DFT results

DFT-HSE06 predicts that Mo substituting for W (site 1 of 3) in WSe2 [P-6m2] (1 in 12) has a theoretical largest energy gap near the Fermi level of 1.573 eV and a theoretical E_LUMO − E_HOMO of 1.573 eV. As measured, WSe2 (P-6m2) has an optical gap of 1.65 eV (film, 1 layer, A exciton absorption peak).
DFT-r2SCAN gives K2SrZn2S4 [C2/m] a theoretical largest energy gap near the Fermi level of 2.652 eV and a theoretical E_LUMO − E_HOMO of 2.652 eV.
DD-RSH-CAM gives Au substituting for Pb in K2PbSeTe [P-1] (1 in 6) a theoretical largest energy gap near the Fermi level of 1.124 eV, a theoretical E_LUMO − E_HOMO of 0.923 eV, a net magnetic moment of the simulation cell (spin only) of 1 μ_B and a largest on-site spin moment of 0.177 μ_B.
DFT-PBEsol predicts that vanadium replacing magnesium in chalcopyrite magnesium germanium arsenide (1 in every 10 substituted) has a theoretical largest energy gap near the Fermi level of 0.370 eV and a theoretical E_LUMO − E_HOMO of 0.000 eV.
LAK predicts that a neutral cadmium vacancy (V_Cd) (site 2 of 2) in cadmium mercury sulfide Cd₂HgS₃ [No. 156] (24-site supercell) (remark: doubtful: the moment doesn't fit the electron count, so bands are partly filled on this k-mesh) has a theoretical largest energy gap near the Fermi level of 1.050 eV and a theoretical E_LUMO − E_HOMO of 0.000 eV.
DFT-r2SCAN gives CrCuSr₂O₃S [No. 129] a theoretical largest energy gap near the Fermi level of 1.252 eV and a theoretical E_LUMO − E_HOMO of 1.252 eV.
DSH gives yttrium replacing niobium (Y_Nb) in B-niobia [No. 15] (8.33% Y substitution) (remark: doubtful) a theoretical largest energy gap near the Fermi level of 3.319 eV. When undoped Nb2O5 (orthorhombic, Pbam) is measured, the band gap is 3.5 eV.
PBE0 gives RbC₂N₂I₃ [No. 59] a theoretical largest energy gap near the Fermi level of 4.718 eV and a theoretical E_LUMO − E_HOMO of 4.718 eV.
DFT-r2SCAN gives bromine replacing tellurium (Br_Te) (site 3 of 3) in ordered Sn₀.₅Ge₀.₅Se₀.₂₅Te₀.₇₅ [No. 8] (16.7% Br substitution) (remark: doubtful: the cells may differ in a second way, such as a distortion that only some of them made, so their differences needn't come from the stated change) a theoretical largest energy gap near the Fermi level of 0.259 eV.
GW (G0W0@r²SCAN) predicts that hexagonal perovskite barium nickelate has a theoretical largest energy gap near the Fermi level of 2.959 eV and a theoretical E_LUMO − E_HOMO of 2.959 eV.
HISS gives Tl₆SBr₄ [No. 128] a theoretical largest energy gap near the Fermi level of 2.472 eV and a theoretical E_LUMO − E_HOMO of 2.472 eV.
DFT-HSE06 predicts that a neutral Se-on-S antisite in Cd2HgS2Se [I-4m2] (30-atom cell) has a theoretical largest energy gap near the Fermi level of 1.258 eV and a theoretical E_LUMO − E_HOMO of 1.258 eV.
DFT-HSE06 predicts that neutral antisite arsenic on the gallium sublattice (As_Ga) (site 4 of 5) in AlGa₅P₂As₄ [No. 25] (24-site supercell) has a theoretical largest energy gap near the Fermi level of 0.243 eV and a theoretical E_LUMO − E_HOMO of 0.000 eV.
B3PW91 gives a neutral As-on-In antisite (site 2 of 2) in In2Al5As7 [Cm] (42-atom cell) a theoretical largest energy gap near the Fermi level of 1.554 eV and a theoretical E_LUMO − E_HOMO of 1.554 eV.
SOGGA gives a neutral calcium vacancy (V_Ca) (site 1 of 2) in calcium fluoride [No. 189] (27-site supercell) a theoretical largest energy gap near the Fermi level of 6.819 eV and a theoretical E_LUMO − E_HOMO of 0.000 eV. When undoped CaF2 (Fm-3m) is measured, the band gap is 12.0 eV (298 K).
HSE06+D3(BJ) predicts that Ge substituting for Bi in demicheleite-(Cl) (BiSCl) [Pnma] (1 in 8) (remark: doubtful) has a theoretical largest energy gap near the Fermi level of 1.421 eV. Experimentally, undoped BiSCl (Pnma) has a band gap of 1.89 eV (experimental value quoted from Springer Materials).
DFT-HSE06 predicts that PtTeCl2 [P21/m] has a theoretical largest energy gap near the Fermi level of 2.119 eV and a theoretical E_LUMO − E_HOMO of 2.119 eV.
DFT-r2SCAN predicts that boron replacing gallium (B_Ga) in alpha-silver gallium oxide (1 in every 7 substituted) has a theoretical largest energy gap near the Fermi level of 0.934 eV and a theoretical E_LUMO − E_HOMO of 0.934 eV. Measurements on undoped AgGaO2 (α, delafossite, R-3m) find a band gap of 2.38 eV.
DFT-HSE06 gives ordered Ge₀.₇₅Si₀.₂₅C [No. 8] a theoretical largest energy gap near the Fermi level of 0.686 eV and a theoretical E_LUMO − E_HOMO of 0.686 eV.
DSH gives gallium replacing silicon (Ga_Si) in La₂MgSiO₆ [No. 148] (1 in every 4 substituted) a theoretical largest energy gap near the Fermi level of 5.886 eV, a theoretical E_LUMO − E_HOMO of 0.000 eV, a net magnetic moment of the simulation cell (spin only) of 1 μ_B and a largest on-site spin moment of 0.065 μ_B.
DFT-HSE06 gives ordered Ga₀.₇₅Al₀.₂₅As₀.₇₅Sb₀.₂₅ [No. 160] a theoretical largest energy gap near the Fermi level of 0.696 eV and a theoretical E_LUMO − E_HOMO of 0.696 eV.
HSE12s predicts that scheelite-type calcium molybdate has a theoretical largest energy gap near the Fermi level of 5.381 eV and a theoretical E_LUMO − E_HOMO of 5.381 eV. Measurements on CaMoO4 (I41/a) find a band gap of 4.5 eV (tetragonal scheelite, single crystal, optical absorption).
DFT-HSE06 gives a neutral oxygen vacancy (V_O) (site 1 of 3) in nickel diphosphate [No. 12] (33-site supercell) (remark: not the ground state) a theoretical largest energy gap near the Fermi level of 4.479 eV, a theoretical E_LUMO − E_HOMO of 4.479 eV, a net magnetic moment of the simulation cell (spin only) of 12 μ_B and a largest on-site spin moment of 1.785 μ_B.
r²SCAN+D3(BJ) predicts that PtS4F [P-1] has a theoretical largest energy gap near the Fermi level of 1.663 eV and a theoretical E_LUMO − E_HOMO of 1.663 eV.